Calculated properties

Formula	Space group	System	Functional	Remark	Theoretical minimum direct band gap [eV]	experimental value
LiZnN	F-43m	on the r2SCAN structure	DD-r2SCANH with spin-orbit coupling	-	2.13	band gap = 1.91 eV (at an unstated temperature)
CaCl2-type CaBr2	Pnnm	-	PBE0	-	6.57	-
Ba2BiFeS5	Pnma	-	BLYP	-	0.77	band gap = 1.28 eV (orthorhombic Pnma, powder, UV-vis-NIR absorption)
2H-MoSe2	P63/mmc	on the r2SCAN+rVV10 structure	G0W0 from HSE06	-	1.86	smallest direct gap = 1.6 eV (2H)
alpha-GeTe	R3m	-	r2SCAN0	-	1.74	-
α-MnS	Fm-3m	-	MS2	-	1.91	-
Rh2O3	R-3c	on the r2SCAN structure	HSE06 with spin-orbit coupling	-	2.70	Rh2O3 (III, Pbca): band gap = 1.2 eV
β-HfB2O5	-	-	rVV10	-	4.40	-
tetragonal CsPb2Br5	-	after r2SCAN+rVV10 structural relaxation	DD-RSH-CAM with spin-orbit coupling	-	4.35	-
7M-calcium pyrotantalate	-	-	HSE06, corrected for spin-orbit coupling	-	4.89	-
cubic perovskite rubidium calcium trifluoride	-	-	r²SCAN	-	7.56	band gap = 10.9 eV
rock-salt SrS	Fm-3m	on the r2SCAN+rVV10 structure	an optimally tuned hybrid with spin-orbit coupling	-	4.85	smallest direct gap = 4.83 eV (NaCl structure, 2 K, at X)
Cs2HgSe2	Pbam	after r2SCAN+rVV10 structural relaxation	DD-r2SCANH with spin-orbit coupling	-	3.76	optical gap = 2.9 eV (powder, diffuse reflectance onset)
ZnTe	F-43m	on the r2SCAN+rVV10 structure	GLLB-SC	-	2.05	band gap = 2.3 eV (bulk)
Ba3V2O8	R-3m	on the r2SCAN structure	r2SCANh	-	5.25	band gap = 3.57 eV (powder, UV-vis diffuse reflectance)
Na2CdGe2Se6	Cc	on the r2SCAN+rVV10 structure	G0W0 from r2SCAN, plus r2SCAN's shift by spin-orbit coupling	-	2.96	-
strontium hafnium oxide	Pnma	r²SCAN-relaxed geometry	evGW0	-	6.86	SrHfO3 (Pnma): band gap = 6.1 eV (film, spectroscopic ellipsometry)
cubic perovskite TlMnCl3	Pm-3m	-	HSEsol	-	4.92	-
AgBiP2Se6	R-3	after r2SCAN+rVV10 structural relaxation	LC-ωPBE	-	6.26	smallest direct gap = 1.67 eV (20 K, micro-thermoreflectance)
chalcopyrite cadmium tin diphosphide	-	after r2SCAN+rVV10 structural relaxation	an optimally tuned hybrid with spin-orbit coupling	-	1.14	band gap = 1.14 eV
Mn5Si3O12 garnet	-	-	LAK	-	1.03	-
alpha-indium monochloride	P2_13	-	B3LYP	it relaxed far from the starting structure	3.68	-
huanzalaite (magnesium wolframate)	-	-	PBE+D3	-	3.43	band gap = 4.06 eV (wolframite, direct, optical absorption)
vanadyl molybdate	P4/n	cell and atomic positions from r²SCAN+U+rVV10	HISS	-	4.41	optical gap = 0.9 eV (direct allowed plot, lower of two edges, photoacoustic spectroscopy)
CdCl2-type nickelous iodide	-	-	r2SCANh	-	2.38	NiI2 (P-3m1): band gap = 1.65 eV (film, 1 layer, 5 K, scanning tunnelling spectroscopy)
corundum-type Mg4Ta2O9	-	-	BLYP	-	4.25	-
RbPSe6	Pca2_1	after r2SCAN+rVV10 structural relaxation	HSE06 with spin-orbit coupling	-	2.65	-
wurtzite InN	P63mc	-	HSE06	-	0.71	band gap = 0.7 eV (300 K, direct)
orthorhombic lanthanum rhodium oxide	-	r²SCAN-relaxed geometry	G0W0 from PBE	-	1.22	band gap = 1.6 eV (perovskite, approximate value)
orthorhombic barium dibromide	Pnma	-	r2SCAN0	-	6.44	-
LiEuPSe4	Ama2	after r2SCAN+rVV10 structural relaxation	HSE06	-	1.37	optical gap = 2.0 eV (at an unstated temperature)
dilead trioxide	P2_1/c	r²SCAN-relaxed geometry	B3LYP	-	2.56	-